Computed values

IrLa₂O₆ [No. 19] by DFT-r2SCAN => net spin moment 0.00 μ_B/atom
Ta2Mo2C3 [C2/m] by DFT-r2SCAN => heat of formation -0.41 eV/atom
In3Te2 [R-3m] by r2SCAN+rVV10 => majority-minus-minority spin polarisation of the current 0.00 %, rms electron velocity at the Fermi level 7.07 10⁵ m/s, minimum plasma energy ħω_p over all directions 3.36 eV, ρλ product 23.7 10⁻¹⁶ Ω m², best-axis resistivity scaling figure of merit ρ0 × λ 17.0 10⁻¹⁶ Ω m², ρλ figure of merit along the least favorable axis 29.6 10⁻¹⁶ Ω m²
BaW₂O₁₂P₂ [No. 14], temperature: 300, mass of: W, mass: 96.0 by Boltzmann equation in r2SCAN, with W's mass set to 96 => off-diagonal share of the phonon thermal conductivity at room temperature from r2SCAN Boltzmann transport with one atomic species assigned a different mass 10.93 %, Γ_4ph/Γ_total of heat-carrying phonons at room temperature (r2SCAN, BTE, mass of one element changed) 11.7 %, phonon MFP at 50% κL accumulation at room temperature from the r2SCAN BTE with the atomic mass of one element modified 17.6 nm, κL along a at room temperature (BTE, r2SCAN, one element's mass modified) 3.83 W m-1 K-1, κl,b (300 K, BTE, r2SCAN, mass substitution on one element) 2.09 W m-1 K-1, κL along c at room temperature (r2SCAN BTE, mass of one atomic species changed) 2.14 W m-1 K-1
AlZr₃O [No. 63] by linear response in r2SCAN => EPC constant λ 0.41
Ni₈Mo [No. 139] by DFT-r2SCAN => width of the photon-energy range with indefinite permittivity 0.00 eV, C* value in CIELAB colour space 2, CIELAB L* 88, CIELAB a* 0.00, b* (yellowness/blueness) 2, minimum plasma frequency over polarization directions 3.68 eV
RuCr₅V₆ [No. 71] by DFT-r2SCAN => max. atomic moment 1.71 μB, saturation magnetic polarisation Js 0.19 T, magnitude of the spin polarisation P at the Fermi energy 64 %
Pd₂Zr [No. 139] by DFT-r2SCAN => density ρ 9.80 g/cm3, energy relative to competing phases 12 meV/atom, E_coh 5.42 eV/atom, electronic density of states at the Fermi level N(EF) 0.58 per eV per atom
NiLi₂O₂F [No. 12] by r2SCAN+U => heat of formation -2.06 eV/atom
MnNb2O6 [Pbcn] by r2SCAN+U, with HSE06's ε∞ => highest zone-centre phonon wavenumber with the longitudinal-optical (LO) correction 874 cm^-1, largest principal refractive index 2.25
ZrLi₂Cl₆ [No. 162] by r2SCAN+rVV10 => electron effective mass for density of states calculations 14.27 m_0, hole DOS mass 3.73 m_0, minimum energy separation to the next conduction band for states near the CBM 0.01 eV, effective electron mass mn* in the direction of lowest mass 3.74 m_0, effective electron mass mn* in the direction of largest mass 15.27 m_0, abs(Ec↑ − Ec↓) 0.00 eV
In2Ti2O7 [C2/m] by DFT-r2SCAN => calculated direct gap Eg^dir 3.80 eV
GaNb₆C₄ [No. 194] by DFT-r2SCAN => intermediate-to-maximum principal plasma frequency ratio 0.98, planar-surface αs 41 %, visible light transmission (VLT) at 10 nm film thickness 18 %, quasi-static Q_LSPR (−ε1/ε2) at 633 nm 0.00, reflectance R at λ = 633 nm 55 %, reflectivity difference ΔR between polarisations at λ = 633 nm 2 points
In₂BaSb₄ [No. 62], temperature: 600, bands: hse06, carriers: holes, doping: 19 by phonons at Γ and the response to a field (r2SCAN) => static relative permittivity supplied to AMSET 34.3, effective polar-optical-phonon (POP) energy 14 meV
LaTa3O9 [P21/m], (011) surface by DFT-r2SCAN => surface energy γ 0.66 J m-2
AlGaTe₃ [No. 9], (0 1 0) slab by DFT-r2SCAN => surface energy γ 0.35 J m-2
half-Heusler RuTaSb by DFT-HSE06 => cell volume per atom 19.2 A^3/atom
Li₂SiS₃ [No. 36] by phonons at Γ and the response to a field (r2SCAN+rVV10) => static relative permittivity supplied to AMSET 6.6, effective polar-optical-phonon (POP) energy 59 meV
MnMgLa₂O₆ [No. 14] by DFT-r2SCAN => net spin moment 0.00 μ_B/atom
SrCaCuP₂O₈ [No. 2] by Boltzmann equation in r2SCAN+U => relative contribution of phonon coherences to the lattice thermal conductivity at room temperature (BTE, r2SCAN+U) 14.00 %, r2SCAN+U BTE mode-averaged phonon linewidth normalized by frequency at room temperature 2.10 %
ZnYCsTe₃ [No. 63] by derived from AMSET without the carriers' screening of phonons (r2SCAN's bands fitted to HSE06's, with spin-orbit coupling), and from the phonons' Boltzmann equation (r2SCAN+rVV10) => dimensionless figure of merit at 900 K, optimised over electron concentration, with the phonon thermal conductivity scaled from 300 K 0.88
MgCu₂SiS₄ [No. 121] by r2SCANh => cell volume per atom 18.6 A^3/atom [experimental value: MgCu2SiS4 (Pmn21): volume = 18.83 Å³/atom (293 K, diffraction)]
NaInNb(PO4)3 [R-3] by an optimally tuned hybrid with spin-orbit coupling => calculated VBM–CBM gap 6.32 eV
ThCr2Si2-type Pd₂SrSb₂, (1 0 3) slab by DFT-r2SCAN => E_vac − EF 3.87 eV